Compound & Space group & Case & measured & Functional & Remark & Result \\
\hline
intermetallic Au3Sn & No. 187 & - & - & AM05 & - & volume 19.0 Å³ per atom \\
tantalum nickel germanide TaNiGe2 & No. 139 & - & - & PBEsol & - & density 10.97 g/cm³; mean distance to the nearest neighbour 2.652 Å; lattice constant a 3.751 Å; lattice constant c 8.281 Å; mean distance from the Ge site to its 12 nearest neighbours 2.746 Å \\
lead strontium ruthenium oxide PbSrRu2O6 & No. 225 & - & - & PBE & doubtful: the run may have ended in a false, metastable or unconverged electronic or spin state & magnetic moment 0.00 μB per atom \\
rubidium copper selenide Rb5CuSe3 & No. 189 & - & - & PET-MAD-S 1.6 (machine-learned potential) & - & shear modulus (Hill average) 6.15 GPa; Young's modulus (Hill average) 15.91 GPa; elastic constant C11 28.85 GPa; elastic constant C12 16.41 GPa; elastic constant C13 1.79 GPa; elastic constant C33 22.87 GPa \\
SrCaCu2Se4 & P4/mmm & - & - & revTPSS & - & density of states within about 0.2 eV of the Fermi level 0.299 states/eV per atom \\
lanthanum bismuth aluminum oxide LaBiAl2O6 & No. 121 & - & - & SevenNet-l3i5+D3(BJ) (machine-learned potential) & - & volume 10.8 Å³ per atom \\
AsO6Pb2Ta & No. 38 & - & - & r²SCAN & - & calculated band gap 0.99 eV \\
Ge5N8Si & No. 6 & - & - & PBE & - & volume 12.4 Å³ per atom \\
shandite Co3S2Sn2 & - & - & ordered moment 0.3 μB (rhombohedral shandite, for Co, earlier transport measurements as cited) & PBE & - & largest spin moment on one atom 0.280 μB \\
ZrSnPtSe6 & R3 & -1.6% biaxial strain in the (0001) plane & - & LDA & - & calculated band gap 0.51 eV \\
indium aluminum phosphide InAlP2 & No. 115 & -3% uniaxial strain along [001] & Al0.5In0.5P (alloy, F-43m): smallest direct gap 2.61 eV (film, 6e+17 carriers per cm³, p-type cladding layer in laser structure, photoreflectance) & GLLB-SC & - & calculated band gap 2.79 eV \\
Mn2O7SiTe & No. 8 & - & - & PBEsol & - & volume 11.8 Å³ per atom \\